Relaxed structures from a DFT study of interstitial Ar in AlF3 (R-3c)

They can include metastable forms and reference structures, such as a clean host or a free molecule. Learned potentials proposed many of the starting structures, and made any amorphous part.

A periodic cell (Al16ArF48), relaxed in r2SCAN:
65
Lattice="-4.884 -8.4593 0 -9.768 0 0 -4.884 -2.8198 -8.323" pbc="T T T"
Al -14.659 -11.269 -8.317
Al -7.332 -7.059 -8.317
Al -12.21 -7.049 -8.321
Al -14.641 -2.819 -8.318
F -14.219 -9.866 -7.295
F -9.31 -9.87 -7.292
F -16.103 -8.151 -7.292
F -11.187 -8.112 -7.3
F -13.642 -7.405 -7.302
F -8.766 -7.381 -7.295
F -11.803 -5.632 -7.302
F -6.926 -5.648 -7.284
F -13.644 -3.901 -7.299
F -8.756 -3.866 -7.285
F -6.296 -3.175 -7.283
F -11.217 -3.127 -7.291
Al -14.658 -8.467 -6.268
Al -9.757 -8.461 -6.268
Al -12.215 -4.22 -6.269
Al -7.327 -4.229 -6.266
F -10.789 -9.512 -5.268
F -15.052 -7.048 -5.27
F -8.409 -5.293 -5.272
F -10.794 -4.59 -5.266
F -5.869 -4.635 -5.269
F -7.71 -2.762 -5.269
F -15.655 -9.533 -5.211
F -13.234 -8.777 -5.217
F -8.333 -8.79 -5.213
F -10.201 -7.073 -5.216
F -13.201 -5.295 -5.221
F -12.64 -2.82 -5.216
Al -17.095 -9.869 -4.187
Al -12.204 -9.811 -4.195
Al -14.608 -5.673 -4.195
Al -9.821 -5.662 -4.196
F -11.825 -8.407 -3.16
F -13.576 -6.7 -3.163
F -11.222 -6.035 -3.156
F -6.936 -8.511 -3.101
F -8.725 -6.663 -3.137
F -6.121 -6.306 -3.122
F -9.717 -4.233 -3.127
Ar -7.323 -4.234 -3.137
F -4.519 -4.227 -3.135
F -11.229 -2.429 -3.105
F -6.136 -2.153 -3.121
F -8.733 -1.798 -3.136
F -3.818 -1.752 -3.107
Al -7.32 -7.106 -2.069
Al -12.21 -7.048 -2.076
Al -9.822 -2.798 -2.069
Al -4.839 -2.784 -2.068
F -13.224 -8.123 -1.054
F -8.356 -8.138 -1.052
F -12.637 -5.637 -1.05
F -3.426 -3.165 -1.052
F -10.198 -1.385 -1.052
F -10.775 -7.387 -1.049
F -5.915 -7.41 -0.983
F -7.713 -5.692 -0.999
F -10.787 -3.865 -0.986
F -5.865 -3.835 -0.998
F -8.399 -3.162 -1
F -5.28 -1.416 -0.984

A periodic cell (Al16ArF48, charge +2, atomic moments summing to 2 μB), relaxed in r2SCAN:
65
Lattice="-4.884 -8.4593 0 -9.768 0 0 -4.884 -2.8198 -8.323" pbc="T T T"
Al -9.753 -11.26 -8.302
Al -17.087 -7.071 -8.305
Al -12.213 -7.047 -8.278
Al -9.792 -2.817 -8.304
F -14.212 -9.869 -7.296
F -9.293 -9.867 -7.295
F -16.108 -8.162 -7.297
F -11.194 -8.14 -7.313
F -13.662 -7.385 -7.307
F -8.765 -7.373 -7.29
F -6.889 -5.652 -7.281
F -11.77 -5.624 -7.307
F -13.648 -3.903 -7.293
F -8.776 -3.896 -7.28
F -11.223 -3.115 -7.289
F -6.308 -3.134 -7.271
Al -14.676 -8.465 -6.284
Al -9.753 -8.477 -6.284
Al -12.2 -4.207 -6.28
Al -7.325 -4.229 -6.308
F -10.789 -9.529 -5.25
F -15.654 -9.535 -5.211
F -8.345 -8.79 -5.201
F -13.247 -8.742 -5.23
F -10.233 -7.101 -5.235
F -15.074 -7.041 -5.25
F -13.154 -5.31 -5.232
F -8.367 -5.295 -5.229
F -10.769 -4.577 -5.246
F -5.883 -4.602 -5.23
F -12.641 -2.832 -5.198
F -7.73 -2.793 -5.229
Al -17.092 -9.87 -4.211
Al -12.243 -9.768 -4.246
Al -14.548 -5.661 -4.25
Al -9.836 -5.724 -4.25
F -11.789 -8.428 -3.155
F -13.61 -6.716 -3.157
F -6.911 -8.486 -3.114
F -8.721 -6.65 -3.134
F -6.192 -6.185 -3.126
F -11.217 -5.997 -3.15
F -9.583 -4.234 -3.128
Ar -7.333 -4.225 -3.128
F -4.533 -4.23 -3.135
F -11.219 -2.459 -3.111
F -6.188 -2.276 -3.141
F -8.722 -1.807 -3.127
F -3.845 -1.735 -3.106
Al -12.211 -7.049 -2.052
Al -7.362 -7.15 -2.017
Al -4.783 -2.799 -2.017
Al -9.84 -2.736 -2.013
F -13.227 -8.131 -1.061
F -10.769 -7.389 -1.058
F -12.642 -5.629 -1.06
F -8.365 -8.183 -1.038
F -5.909 -7.387 -1.01
F -7.731 -5.665 -1.033
F -10.776 -3.884 -1.022
F -5.889 -3.859 -1.04
F -8.376 -3.16 -1.026
F -3.394 -3.151 -1.029
F -10.234 -1.359 -1.025
F -5.307 -1.422 -1.013

A periodic cell (Al16ArF48, charge +1, atomic moments summing to 1 μB), relaxed in r2SCAN:
65
Lattice="-4.884 -8.4593 0 -9.768 0 0 -4.884 -2.8198 -8.323" pbc="T T T"
Al -19.525 -11.275 -8.321
Al -14.664 -11.273 -8.314
Al -17.085 -7.076 -8.301
Al -12.212 -7.043 -8.295
F -14.218 -9.877 -7.287
F -9.324 -9.873 -7.289
F -16.122 -8.185 -7.295
F -11.203 -8.131 -7.299
F -13.668 -7.411 -7.335
F -8.776 -7.384 -7.309
F -6.913 -5.67 -7.254
F -11.795 -5.638 -7.283
F -13.651 -3.904 -7.291
F -8.767 -3.897 -7.286
F -6.311 -3.161 -7.3
F -11.22 -3.142 -7.302
Al -14.681 -8.466 -6.287
Al -9.757 -8.464 -6.273
Al -12.211 -4.218 -6.265
Al -7.32 -4.228 -6.29
F -15.066 -7.038 -5.287
F -5.856 -4.601 -5.258
F -7.71 -2.748 -5.277
F -15.65 -9.538 -5.207
F -10.787 -9.502 -5.23
F -8.336 -8.798 -5.213
F -13.246 -8.721 -5.239
F -10.194 -7.064 -5.234
F -13.175 -5.301 -5.198
F -8.361 -5.252 -5.188
F -10.778 -4.572 -5.245
F -12.644 -2.824 -5.215
Al -12.26 -9.758 -4.252
Al -17.092 -9.879 -4.196
Al -14.592 -5.684 -4.218
Al -9.836 -5.679 -4.196
F -6.225 -6.229 -3.186
F -11.244 -6.032 -3.163
F -8.735 -1.808 -3.15
F -6.931 -8.523 -3.1
F -11.807 -8.447 -3.143
F -13.629 -6.73 -3.142
F -8.738 -6.671 -3.128
F -9.616 -4.27 -3.083
F -4.526 -4.241 -3.11
Ar -7.254 -4.113 -3.127
F -11.23 -2.475 -3.117
F -6.187 -2.252 -3.127
F -3.861 -1.759 -3.124
Al -12.22 -7.051 -2.068
Al -7.331 -7.13 -2.064
Al -9.836 -2.793 -2.048
Al -4.764 -2.807 -2.01
F -10.776 -7.389 -1.054
F -12.643 -5.63 -1.06
F -7.694 -5.642 -1.068
F -10.208 -1.38 -1.057
F -13.214 -8.132 -1.044
F -8.35 -8.138 -1.035
F -5.896 -7.392 -1.023
F -10.775 -3.882 -0.984
F -5.852 -3.822 -0.986
F -8.381 -3.146 -1.007
F -3.37 -3.14 -1.025
F -5.281 -1.409 -1.027

A periodic cell (Al38ArF114), relaxed in r2SCAN:
153
Lattice="0 0 -12.4844 7.326 9.8692 4.1615 12.21 -1.4099 -4.1615" pbc="T T T"
F 12.57 -0.101 -15.549
Al 12.218 1.342 -14.542
F 6.304 0.332 -13.517
F 11.169 0.319 -13.526
F 13.62 1.024 -13.472
F 8.745 1.07 -13.522
F 11.844 2.76 -13.458
F 16.118 5.285 -13.527
Al 4.875 -0.003 -12.474
Al 9.752 0 -12.48
Al 12.21 4.23 -12.452
F 18.071 8.088 -11.475
F 10.768 -1.058 -11.436
F 3.436 -0.334 -11.444
F 8.328 -0.324 -11.442
F 5.33 1.39 -11.427
F 10.184 1.408 -11.446
F 8.337 3.15 -11.438
F 13.231 3.173 -11.422
F 5.925 3.89 -11.415
F 10.784 3.874 -11.422
F 15.667 3.886 -11.447
F 12.615 5.643 -11.421
F 15.648 7.384 -11.424
Al 12.213 -1.395 -10.406
Al 4.912 2.806 -10.391
Al 9.764 2.812 -10.395
Al 14.662 2.821 -10.396
Al 17.081 7.045 -10.407
Al 12.206 7.058 -10.396
F 2.013 -0.004 -9.357
F 6.911 0.007 -9.362
F 11.778 0.001 -9.362
F 8.765 1.742 -9.352
F 13.643 1.75 -9.361
F 3.87 1.75 -9.366
F 6.329 2.474 -9.354
F 11.197 2.471 -9.361
F 4.469 4.219 -9.362
F 9.346 4.229 -9.361
F 14.241 4.233 -9.363
F 6.329 5.972 -9.356
F 11.194 5.988 -9.361
F 16.09 5.971 -9.362
F 8.764 6.72 -9.362
F 13.642 6.712 -9.361
F 11.777 8.458 -9.353
F 16.661 8.453 -9.356
Al 2.447 1.405 -8.306
Al 7.334 1.404 -8.312
Al 12.209 1.402 -8.325
Al 4.894 5.626 -8.319
Al 9.762 5.646 -8.325
Al 14.661 5.643 -8.325
Al 7.309 9.838 -8.333
F 8.341 0.324 -7.282
F 13.223 0.329 -7.292
F 3.439 0.365 -7.255
F 1.014 1.085 -7.261
F 5.9 1.101 -7.265
F 10.78 1.067 -7.278
F 2.873 2.825 -7.275
F 7.746 2.821 -7.292
F 12.617 2.817 -7.301
F 5.886 4.555 -7.281
F 10.784 4.586 -7.302
F 15.667 4.574 -7.279
F 8.326 5.303 -7.291
F 13.232 5.289 -7.301
F 5.303 7.034 -7.273
F 10.186 7.051 -7.278
F 15.083 7.059 -7.292
F 8.32 8.762 -7.299
F 13.222 8.801 -7.291
Al 9.777 -0.02 -6.25
Al 7.311 4.232 -6.252
Al 12.211 4.23 -6.273
Al 9.746 8.463 -6.251
Al 14.661 8.472 -6.252
Al 4.883 0.032 -6.23
F 14.281 1.401 -5.251
F 11.117 3.18 -5.27
F 13.666 3.808 -5.27
F 8.724 3.851 -5.252
F 11.848 5.701 -5.269
F 13.626 7.438 -5.252
F 6.318 -0.344 -5.204
F 11.204 -0.346 -5.203
F 4.461 1.424 -5.192
F 9.343 1.376 -5.207
F 6.306 3.162 -5.201
F 3.877 3.9 -5.191
F 6.909 5.646 -5.198
F 16.679 5.648 -5.204
F 8.75 7.391 -5.203
F 18.544 7.386 -5.217
F 6.312 8.139 -5.218
F 11.173 8.141 -5.208
F 16.087 8.114 -5.197
Al 4.886 2.83 -4.151
Al 9.703 2.792 -4.187
Al 14.71 2.778 -4.186
Al 7.307 7.081 -4.172
Al 12.219 7.12 -4.187
Al 17.13 7.052 -4.171
F 8.279 2.383 -3.176
F 7.737 8.505 -3.151
F 12.575 8.559 -3.178
F 2.881 0 -3.118
F 7.734 -0.024 -3.094
F 5.865 1.739 -3.104
F 10.81 1.804 -3.123
F 13.424 2.131 -3.119
F 3.452 2.479 -3.13
F 5.318 4.241 -3.12
F 9.789 4.23 -3.122
Ar 12.21 4.224 -3.12
F 15.011 4.23 -3.123
F 8.28 6.085 -3.065
F 13.42 6.328 -3.119
F 5.87 6.743 -3.138
F 10.81 6.656 -3.123
F 15.781 6.707 -3.066
F 17.557 8.465 -3.137
Al 2.448 1.397 -2.091
Al 7.3 1.394 -2.069
Al 4.899 5.658 -2.089
Al 9.706 5.667 -2.059
Al 14.708 5.681 -2.058
F 1.426 0.341 -1.035
F 3.876 1.062 -1.038
F 6.907 2.824 -1.042
F 3.906 4.585 -1.045
F 8.729 4.61 -0.99
F 13.666 4.649 -0.973
F 6.318 5.309 -1.035
F 11.12 5.281 -0.974
F 9.344 7.087 -1.042
F 14.281 7.055 -0.989
F 11.207 8.81 -1.038
F 16.091 8.795 -1.034
F 8.76 9.544 -1.033
Al 7.319 4.229 0.016
Al 9.776 8.475 0.004
Al 14.656 8.467 0.016
F 3.568 3.159 0.983
F 5.939 7.377 1.011
F 10.781 7.396 1.037
F 8.352 8.124 1.049
F 13.212 8.125 1.047
F 7.762 5.631 1.06
Al 7.338 7.04 2.078
F 6.892 8.447 3.105

A periodic cell (Al38ArF114, charge +2, atomic moments summing to 2 μB), relaxed in r2SCAN:
153
Lattice="0 0 -12.4844 7.326 9.8692 4.1615 12.21 -1.4099 -4.1615" pbc="T T T"
F 12.588 -0.057 -15.576
Al 12.207 1.324 -14.513
F 6.312 0.334 -13.512
F 11.171 0.306 -13.52
F 13.631 1.038 -13.482
F 8.758 1.065 -13.527
F 11.825 2.775 -13.476
F 16.114 5.28 -13.513
Al 4.875 0.002 -12.476
Al 9.749 -0.01 -12.469
Al 12.202 4.228 -12.424
F 3.431 -0.332 -11.453
F 3.529 3.159 -11.47
F 18.078 8.107 -11.467
F 10.769 -1.072 -11.434
F 8.323 -0.323 -11.441
F 5.321 1.397 -11.423
F 10.181 1.407 -11.443
F 8.339 3.158 -11.442
F 13.239 3.171 -11.433
F 5.909 3.887 -11.423
F 10.777 3.875 -11.42
F 15.67 3.877 -11.447
F 12.62 5.649 -11.433
F 15.656 7.384 -11.431
Al 4.912 2.805 -10.38
Al 9.759 2.809 -10.388
Al 14.664 2.814 -10.391
Al 17.087 7.049 -10.403
Al 12.207 7.065 -10.397
F 2.009 0.004 -9.365
F 6.903 0.002 -9.363
F 11.777 -0.003 -9.363
F 8.759 1.741 -9.352
F 3.874 1.751 -9.354
F 13.641 1.752 -9.359
F 11.193 2.47 -9.355
F 4.474 4.223 -9.36
F 9.34 4.231 -9.364
F 14.247 4.232 -9.364
F 6.328 5.974 -9.355
F 11.19 5.994 -9.366
F 16.096 5.975 -9.36
F 8.754 6.722 -9.361
F 13.641 6.708 -9.364
F 11.782 8.468 -9.36
F 16.658 8.452 -9.355
F 6.33 2.477 -9.344
Al 2.451 1.397 -8.305
Al 7.332 1.395 -8.311
Al 12.208 1.396 -8.325
Al 4.904 5.621 -8.309
Al 9.756 5.648 -8.333
Al 14.664 5.646 -8.33
F 3.45 0.345 -7.262
F 8.34 0.297 -7.302
F 13.229 0.337 -7.285
F 1.011 1.073 -7.272
F 5.9 1.078 -7.266
F 10.777 1.053 -7.279
F 2.869 2.814 -7.269
F 7.755 2.801 -7.268
F 12.622 2.809 -7.286
F 5.891 4.548 -7.276
F 10.776 4.582 -7.305
F 15.672 4.578 -7.284
F 8.331 5.288 -7.285
F 13.239 5.287 -7.291
F 5.308 7.035 -7.269
F 10.177 7.051 -7.279
F 15.076 7.06 -7.293
F 8.311 8.777 -7.299
F 13.213 8.803 -7.284
Al 9.772 -0.056 -6.274
Al 12.202 4.233 -6.299
Al 9.739 8.472 -6.263
Al 14.659 8.471 -6.254
Al 0.006 0.007 -6.242
Al 4.886 0.021 -6.22
Al 7.315 4.225 -6.248
F 11.116 3.171 -5.261
F 11.822 5.689 -5.253
F 6.323 -0.348 -5.203
F 11.195 -0.345 -5.207
F 9.303 1.333 -5.229
F 4.466 1.418 -5.184
F 14.258 1.415 -5.225
F 6.318 3.16 -5.192
F 13.614 3.833 -5.197
F 3.883 3.892 -5.195
F 8.735 3.857 -5.211
F 6.92 5.642 -5.199
F 16.676 5.641 -5.212
F 8.76 7.393 -5.201
F 13.629 7.424 -5.239
F 18.549 7.371 -5.222
F 6.321 8.142 -5.218
F 16.085 8.109 -5.204
F 11.167 8.156 -5.208
Al 9.691 2.71 -4.244
Al 14.732 2.786 -4.192
Al 17.128 7.041 -4.189
Al 7.316 7.078 -4.182
Al 12.201 7.138 -4.214
Al 4.89 2.829 -4.148
F 13.38 6.208 -3.152
F 2.895 0.02 -3.101
F 7.749 -0.001 -3.115
F 5.89 1.753 -3.103
F 10.817 1.812 -3.133
F 13.375 2.244 -3.096
F 8.323 2.434 -3.142
F 3.459 2.494 -3.115
F 5.325 4.243 -3.124
F 9.933 4.228 -3.116
Ar 12.101 4.232 -3.122
F 14.991 4.228 -3.116
F 8.322 6.03 -3.096
F 10.817 6.648 -3.107
F 5.897 6.734 -3.136
F 15.747 6.702 -3.091
F 17.561 8.439 -3.149
F 7.759 8.477 -3.132
F 12.598 8.507 -3.142
Al 2.45 1.414 -2.08
Al 7.309 1.395 -2.059
Al 4.906 5.658 -2.099
Al 9.689 5.747 -1.996
Al 14.732 5.676 -2.044
F 3.902 4.589 -1.051
F 1.426 0.351 -1.034
F 3.878 1.081 -1.028
F 6.917 2.825 -1.04
F 8.732 4.606 -1.023
F 13.613 4.632 -1.039
F 6.32 5.307 -1.038
F 11.114 5.291 -0.976
F 14.258 7.049 -1.012
F 9.304 7.131 -1.017
F 11.199 8.813 -1.03
F 16.091 8.765 -1.049
F 8.76 9.568 -1.019
Al 7.314 4.229 0.018
Al 9.771 8.512 0.031
Al 14.66 8.465 0.012
F 7.762 5.64 1.047
F 5.923 7.369 1.011
F 10.778 7.407 1.038
F 13.221 8.125 1.044
F 8.343 8.147 1.065
Al 7.331 7.047 2.077
F 6.88 8.454 3.103
Al 7.309 9.846 4.141

A periodic cell (Al38ArF114, charge +1, atomic moments summing to 1 μB), relaxed in r2SCAN:
153
Lattice="0 0 -12.4844 7.326 9.8692 4.1615 12.21 -1.4099 -4.1615" pbc="T T T"
F 12.594 -0.074 -15.58
Al 12.209 1.321 -14.541
F 6.308 0.324 -13.51
F 11.181 0.324 -13.515
F 13.635 1.048 -13.506
F 8.75 1.069 -13.524
F 11.856 2.817 -13.533
F 16.176 5.308 -13.499
Al 4.869 0.002 -12.478
Al 9.747 -0.006 -12.475
Al 12.21 4.237 -12.425
F 3.415 -0.321 -11.465
F 3.5 3.154 -11.461
F 18.079 8.108 -11.47
F 10.767 -1.072 -11.441
F 8.323 -0.327 -11.443
F 5.31 1.401 -11.432
F 10.181 1.406 -11.445
F 8.324 3.152 -11.432
F 13.23 3.161 -11.437
F 5.89 3.891 -11.424
F 10.776 3.87 -11.438
F 15.677 3.884 -11.444
F 12.621 5.645 -11.419
F 15.657 7.38 -11.442
Al 4.9 2.806 -10.383
Al 9.755 2.809 -10.393
Al 14.666 2.814 -10.395
Al 17.09 7.049 -10.408
Al 12.204 7.065 -10.39
F 1.989 0.011 -9.376
F 6.902 0.002 -9.364
F 11.778 -0.008 -9.368
F 3.872 1.743 -9.357
F 8.756 1.739 -9.354
F 13.642 1.75 -9.363
F 11.195 2.471 -9.364
F 4.468 4.226 -9.355
F 9.344 4.229 -9.363
F 14.242 4.232 -9.37
F 11.194 5.987 -9.357
F 16.094 5.978 -9.364
F 8.757 6.72 -9.365
F 13.645 6.718 -9.363
F 11.775 8.464 -9.357
F 16.663 8.457 -9.362
F 6.323 2.479 -9.349
F 6.343 5.958 -9.346
Al 2.445 1.4 -8.311
Al 7.327 1.403 -8.314
Al 12.208 1.394 -8.335
Al 4.926 5.612 -8.292
Al 9.756 5.646 -8.33
Al 14.665 5.646 -8.336
F 3.446 0.335 -7.273
F 8.333 0.319 -7.286
F 13.221 0.327 -7.296
F 1.009 1.078 -7.278
F 5.892 1.074 -7.273
F 10.775 1.06 -7.289
F 2.869 2.815 -7.277
F 7.752 2.809 -7.276
F 12.614 2.807 -7.288
F 5.896 4.534 -7.269
F 10.774 4.577 -7.288
F 15.669 4.573 -7.286
F 8.329 5.295 -7.286
F 13.229 5.294 -7.306
F 5.328 7.03 -7.259
F 10.177 7.058 -7.283
F 15.072 7.057 -7.285
F 8.299 8.77 -7.314
F 13.205 8.799 -7.277
Al 0.003 0.004 -6.25
Al 9.769 -0.023 -6.264
Al 12.217 4.233 -6.3
Al 9.717 8.483 -6.281
Al 14.655 8.474 -6.256
Al 4.879 0.024 -6.222
Al 7.323 4.223 -6.241
F 13.67 3.837 -5.256
F 11.837 5.712 -5.269
F 6.316 -0.348 -5.204
F 11.196 -0.341 -5.215
F 4.456 1.417 -5.193
F 9.345 1.386 -5.217
F 14.263 1.399 -5.243
F 6.32 3.153 -5.193
F 11.166 3.214 -5.191
F 3.884 3.893 -5.198
F 8.746 3.871 -5.218
F 6.907 5.643 -5.204
F 16.669 5.639 -5.208
F 8.754 7.397 -5.212
F 13.624 7.427 -5.215
F 18.538 7.379 -5.218
F 6.318 8.141 -5.214
F 16.078 8.112 -5.201
F 11.158 8.2 -5.233
Al 4.888 2.823 -4.151
Al 9.692 2.772 -4.182
Al 14.725 2.772 -4.209
Al 17.121 7.046 -4.186
Al 7.313 7.073 -4.181
Al 12.152 7.174 -4.247
F 13.329 2.226 -3.166
F 8.287 2.418 -3.15
F 2.881 -0.002 -3.125
F 7.744 -0.009 -3.103
F 5.872 1.736 -3.105
F 10.809 1.804 -3.119
F 3.451 2.482 -3.129
F 5.321 4.238 -3.125
F 9.913 4.199 -3.08
F 15.009 4.224 -3.103
Ar 12.288 4.354 -3.119
F 8.306 6.028 -3.103
F 13.352 6.216 -3.117
F 10.805 6.648 -3.141
F 5.888 6.734 -3.136
F 15.71 6.699 -3.099
F 17.529 8.447 -3.137
F 7.749 8.477 -3.139
F 12.6 8.495 -3.146
Al 2.447 1.394 -2.1
Al 7.297 1.394 -2.06
Al 4.904 5.653 -2.1
Al 9.688 5.674 -2.038
Al 14.786 5.654 -1.996
F 1.422 0.335 -1.05
F 3.874 1.069 -1.046
F 6.895 2.818 -1.033
F 3.914 4.572 -1.045
F 8.728 4.592 -0.999
F 13.683 4.649 -0.97
F 6.317 5.306 -1.04
F 11.139 5.295 -0.989
F 9.327 7.083 -1.042
F 14.274 7.055 -1.026
F 11.202 8.796 -1.043
F 16.087 8.797 -1.038
F 8.758 9.541 -1.036
Al 7.304 4.223 0.021
Al 19.512 8.435 -0.031
Al 9.767 8.475 0.009
Al 14.657 8.474 0.019
F 5.901 7.375 1.025
F 10.774 7.393 1.04
F 8.335 8.124 1.044
F 13.217 8.121 1.04
F 7.746 5.632 1.05
Al 7.327 7.039 2.076
F 6.878 8.448 3.098

A periodic cell (Al16ArF48, charge +2, net moment 2 μB), relaxed in HSE06 with forces of up to 0.11 eV/Å left:
65
Lattice="-4.884 -8.4593 0 -9.768 0 0 -4.884 -2.8198 -8.323" pbc="T T T"
Al -9.751 -11.248 -8.306
Al -17.078 -7.079 -8.306
Al -12.211 -7.048 -8.273
Al -9.805 -2.819 -8.304
F -14.235 -9.869 -7.293
F -9.302 -9.869 -7.295
F -16.104 -8.154 -7.294
F -11.191 -8.137 -7.308
F -13.658 -7.39 -7.302
F -8.756 -7.392 -7.293
F -6.895 -5.653 -7.284
F -11.778 -5.625 -7.303
F -13.639 -3.885 -7.294
F -8.776 -3.89 -7.282
F -11.221 -3.122 -7.291
F -6.308 -3.142 -7.281
Al -14.687 -8.459 -6.28
Al -9.75 -8.49 -6.283
Al -12.193 -4.199 -6.28
Al -7.326 -4.229 -6.314
F -15.661 -9.514 -5.197
F -10.798 -9.534 -5.239
F -8.352 -8.806 -5.197
F -13.257 -8.733 -5.238
F -10.234 -7.116 -5.244
F -15.069 -7.031 -5.234
F -13.143 -5.303 -5.242
F -8.373 -5.296 -5.233
F -10.764 -4.583 -5.233
F -5.88 -4.604 -5.232
F -12.62 -2.83 -5.194
F -7.726 -2.791 -5.231
Al -12.266 -9.758 -4.266
Al -9.836 -5.75 -4.27
Al -14.525 -5.644 -4.268
Al -17.093 -9.869 -4.191
F -11.808 -8.455 -3.154
F -13.628 -6.691 -3.153
F -11.192 -5.999 -3.154
F -6.926 -8.462 -3.111
F -8.722 -6.65 -3.134
F -6.251 -6.098 -3.132
F -9.483 -4.237 -3.126
Ar -7.327 -4.227 -3.131
F -4.535 -4.23 -3.132
F -11.189 -2.459 -3.112
F -6.241 -2.36 -3.137
F -8.719 -1.815 -3.129
F -3.859 -1.763 -3.107
Al -12.211 -7.049 -2.072
Al -7.387 -7.162 -1.996
Al -4.761 -2.813 -1.997
Al -9.836 -2.71 -1.994
F -13.237 -8.114 -1.069
F -10.778 -7.404 -1.065
F -12.62 -5.629 -1.067
F -8.374 -8.188 -1.023
F -5.915 -7.383 -1.028
F -7.728 -5.668 -1.033
F -10.766 -3.875 -1.03
F -5.882 -3.855 -1.033
F -8.375 -3.163 -1.028
F -3.378 -3.157 -1.023
F -5.303 -1.428 -1.027
F -10.234 -1.343 -1.021

A periodic cell (Al16ArF48, charge +1, net moment 1 μB), relaxed in HSE06 with forces of up to 0.30 eV/Å left:
65
Lattice="-4.884 -8.4593 0 -9.768 0 0 -4.884 -2.8198 -8.323" pbc="T T T"
Al -14.663 -11.271 -8.319
Al -17.076 -7.086 -8.295
Al -12.215 -7.047 -8.293
F -14.237 -9.879 -7.283
F -9.349 -9.877 -7.282
F -16.125 -8.187 -7.292
F -11.201 -8.118 -7.287
F -13.668 -7.423 -7.34
F -8.764 -7.399 -7.304
F -11.815 -5.644 -7.278
F -13.645 -3.893 -7.292
F -8.759 -3.887 -7.295
F -11.208 -3.162 -7.305
F -6.309 -3.184 -7.311
F -6.921 -5.679 -7.247
Al -14.694 -8.462 -6.291
Al -9.757 -8.464 -6.267
Al -12.214 -4.218 -6.263
Al -7.322 -4.232 -6.294
F -13.258 -8.706 -5.253
F -15.063 -7.037 -5.288
F -5.867 -4.602 -5.251
F -7.699 -2.738 -5.284
F -15.656 -9.52 -5.198
F -10.799 -9.488 -5.212
F -8.347 -8.81 -5.207
F -10.173 -7.058 -5.23
F -13.196 -5.289 -5.199
F -8.367 -5.228 -5.19
F -10.79 -4.582 -5.241
F -12.631 -2.821 -5.216
Al -12.291 -9.738 -4.275
Al -14.601 -5.689 -4.212
Al -9.831 -5.668 -4.192
Al -12.211 -1.419 -4.191
F -6.226 -6.214 -3.183
F -11.232 -6.052 -3.167
F -8.739 -1.813 -3.168
F -11.825 -8.473 -3.134
F -6.955 -8.521 -3.099
F -13.618 -6.725 -3.148
F -8.727 -6.651 -3.13
F -9.597 -4.264 -3.086
F -4.527 -4.244 -3.096
Ar -7.235 -4.083 -3.132
F -11.229 -2.463 -3.112
F -6.216 -2.298 -3.128
F -3.871 -1.786 -3.13
Al -12.219 -7.054 -2.072
Al -7.322 -7.119 -2.071
Al -9.837 -2.801 -2.052
Al -4.731 -2.823 -1.988
F -10.782 -7.404 -1.059
F -12.627 -5.629 -1.064
F -7.668 -5.633 -1.073
F -10.191 -1.384 -1.063
F -13.222 -8.119 -1.046
F -8.352 -8.112 -1.032
F -5.899 -7.409 -1.028
F -10.771 -3.875 -0.974
F -5.845 -3.809 -0.975
F -8.376 -3.156 -1.017
F -3.352 -3.145 -1.013
F -5.26 -1.408 -1.048
Al -14.641 -8.457 -0.001

A periodic cell (Al16ArF48), relaxed in HSE06:
65
Lattice="-4.884 -8.4593 0 -9.768 0 0 -4.884 -2.8198 -8.323" pbc="T T T"
Al -14.658 -11.27 -8.319
Al -7.331 -7.058 -8.32
Al -12.21 -7.05 -8.316
Al -14.643 -2.819 -8.32
F -14.238 -9.868 -7.294
F -9.327 -9.871 -7.291
F -16.096 -8.137 -7.292
F -11.18 -8.098 -7.297
F -13.636 -7.418 -7.3
F -8.757 -7.396 -7.296
F -11.818 -5.632 -7.298
F -6.94 -5.649 -7.287
F -13.637 -3.884 -7.297
F -8.747 -3.855 -7.288
F -6.291 -3.186 -7.286
F -11.209 -3.142 -7.292
Al -14.658 -8.467 -6.266
Al -9.759 -8.46 -6.267
Al -12.215 -4.22 -6.267
Al -7.326 -4.23 -6.271
F -10.795 -9.496 -5.266
F -15.034 -7.05 -5.269
F -8.415 -5.279 -5.275
F -10.802 -4.604 -5.267
F -5.873 -4.646 -5.275
F -7.691 -2.762 -5.274
F -15.665 -9.521 -5.212
F -13.24 -8.794 -5.216
F -8.341 -8.805 -5.214
F -10.183 -7.07 -5.214
F -13.208 -5.281 -5.216
F -12.624 -2.819 -5.215
Al -17.094 -9.869 -4.183
Al -12.202 -9.814 -4.194
Al -14.609 -5.674 -4.194
Al -9.82 -5.659 -4.194
F -11.841 -8.413 -3.158
F -13.573 -6.684 -3.161
F -11.211 -6.048 -3.155
F -6.955 -8.507 -3.104
F -8.723 -6.655 -3.135
F -6.127 -6.301 -3.127
F -9.716 -4.231 -3.128
Ar -7.325 -4.23 -3.135
F -4.527 -4.227 -3.135
F -11.217 -2.417 -3.106
F -6.136 -2.157 -3.125
F -8.729 -1.806 -3.136
F -3.813 -1.77 -3.108
Al -7.318 -7.104 -2.069
Al -12.211 -7.049 -2.081
Al -9.82 -2.799 -2.069
Al -4.842 -2.785 -2.069
F -13.229 -8.108 -1.052
F -8.361 -8.123 -1.052
F -12.62 -5.638 -1.051
F -3.436 -3.177 -1.053
F -10.183 -1.387 -1.053
F -10.785 -7.401 -1.05
F -5.919 -7.423 -0.987
F -7.697 -5.695 -0.99
F -10.796 -3.853 -0.989
F -5.871 -3.817 -0.989
F -8.41 -3.176 -0.991
F -5.264 -1.412 -0.989
